{"compound": "InAlAsSb", "space_group": "P3m1", "system": "V(Al) (q = 0) defect, 36-atom host supercell", "method": "r2SCAN", "mean outward shift of the defect site's first shell of neighbours [Å]": -0.214, "largest shift of a host atom [Å]": 0.334}
{"compound": "BeTe", "space_group": "P42/mnm", "method": "HSE06", "calculated widest gap near the Fermi level [eV]": 2.629, "calculated gap between filled and empty levels [eV]": 2.629, "experiment": "BeTe (F-43m): band gap 2.8 eV (indirect)"}
{"compound": "Ag9Cu", "space_group": "Pmmm", "system": "(110) surface plane, t_film = 4.6 Å", "method": "HSE06", "calculated band gap [eV]": 0.00}
{"compound": "CdHg2ZnS4", "space_group": "P3m1", "system": "(11-20) surface plane, t_film = 8.1 Å", "method": "PBEsol", "surface energy [J/m²]": 0.27}
{"compound": "HfTiGe4", "space_group": "C2/m", "method": "HSE06", "density of states within about 0.2 eV of the Fermi level [states/eV per atom]": 0.393}
{"compound": "W6PCl17", "space_group": "Imm2", "system": "V(Cl) (q = 0) defect (site 2 of 8), 24-atom host supercell", "method": "r2SCAN+D3(BJ)", "net spin moment of the cell [μB]": 3, "largest spin moment on one atom [μB]": 0.566}
{"compound": "Pb3Zn3V2TeO14", "space_group": "P321", "method": "r2SCAN", "lattice constant a [Å]": 8.636, "lattice constant c [Å]": 5.190, "experiment": "a = 8.608, c = 5.186 Å (293 K, diffraction)"}
{"compound": "Sr2IrO4", "space_group": "I4/mmm", "method": "PBEsol", "density of states within about 0.4 eV of the Fermi level [states/eV per atom]": 0.437}